Computed values

We ran GGA-PBEsol on CdSc2SnO6 in R3, No. 146 (-0.5% axial strain in the [0001] direction) and found that its mean atomic volume is 12.3 Å³/atom.
We ran rVV10 on Si3H12AlN in R3m, No. 160 and found that its mean atomic volume is 11.4 Å³/atom.
When Ca3LaSe4 in Cmmm, No. 65 is calculated with r2SCAN meta-GGA, the mean atomic volume is 26.8 Å³/atom.
When Ag3P11 in Cm, No. 8 ((001)-plane biaxial strain: -3%) is calculated with r2SCAN meta-GGA, the mean atomic volume is 19.7 Å³/atom. As measured, unstrained Ag3P11 (Cm) has a volume of 20.31 Å³/atom (diffraction).